Computed values

At the HSE06 level, orthorhombic potassium barium indium antimonide KBaInSb2 [Ima2] shows a theoretical Eg of 1.09 eV.

At the r2SCAN+rVV10, from the Fermi surface level, covellite CuS [P63/mmc] shows an average unscreened plasma frequency of 3.47 eV. In the lab, CuS (P63/mmc) shows a plasma energy of 4.5 eV (nanostructure, Drude fit).

At the r2SCAN+rVV10 level, monoclinic cesium silver gold iodide Cs3AgAuI5 [Cc] shows a V/N of 42.0 Å^3/atom.

At the r2SCAN level, orthorhombic barium bismuth antimonide Ba2BiSb2 [Immm] shows a formation energy per atom of -1.01 eV/atom.

According to the Bethe-Salpeter equation (on r2SCAN's bands), monoclinic CsSbO2 [C2/c] has a Bethe-Salpeter binding energy Eb of the first singlet exciton of 0.914 eV, a first bright exciton energy above S1 of 465 meV, a total oscillator strength of the first bright excitonic transition of 0.21 per nm³, an oscillator strength f of the lowest-energy bright exciton, maximized over light polarization of 0.6 per nm³ and an exciton singlet–triplet splitting of 485.9 meV.

According to r2SCAN+rVV10, monoclinic lithium vanadium tungsten oxide LiVWO6 [Cm] has a net magnetization of 0.00 μ_B/atom.

According to r2SCAN+rVV10 with independent particles and HSE06's gap, at long wavelengths, Ba2ZrS4 [I4/mmm] has a zero-frequency birefringence at the independent-particle level of 0.030 and a static refractive index in the independent-particle approximation of 2.52.

At the LDA level, Hf2BSe MAX phase shows a V/N of 16.0 Å^3/atom.

At the r2SCAN level, hexagonal thorium rhodium antimonide ThRhSb [P6_3mc] shows a density ρ of 10.64 g/cm³, an energy above the convex hull of competing phases of 85 meV atom⁻¹, a cohesive energy of 5.73 eV/atom and a D(EF) of 0.18 per eV per atom.

According to r2SCAN, ScHfN2 [Fd-3m] has a net magnetization of 0.00 μ_B/atom.

At the r2SCAN level, rhombohedral Sc-Mg-Cu-Sn compound Sc3Mg5Cu5Sn8 [R3m] shows a photon-energy span of the hyperbolic band of 0.00 eV, a metric chroma (C*) of 3, a color coordinate L* of 75, an a* of -3, a b* component in CIE L*a*b* color space of -2 and a minimum plasma energy over polarizations of 2.83 eV.

According to HSE06, tetragonal lithium copper vanadium selenide LiCu2VSe4 [P-42m] has a theoretical Eg of 1.61 eV.

According to r2SCAN, Li2Be2SiTe5 [Imm2] has a formation energy per atom of -0.53 eV/atom.

According to r2SCAN, cubic Lu-Ru-Zn compound LuRuZn2 [Fm-3m] has a V/N of 16.1 Å^3/atom.

At the r2SCAN level, orthorhombic niobium nickel phosphide NbNiP [Pnma] shows a flat-surface solar absorptance of 46 %, a negative of the ratio of the real to the imaginary part of the permittivity at 450 nm of 0.00, a reflectance R at λ = 450 nm of 49 % and a variation of reflectance R with polarisation at 450 nm of 4 points.

At the PBEsol level, hexagonal Ra-Ag-Au compound RaAgAu [P-6m2] shows a logarithmically averaged phonon energy ħω_log including SOC of 6.5 meV and a twice the first moment of the Eliashberg function α²F(ω) with SOC of 14 meV².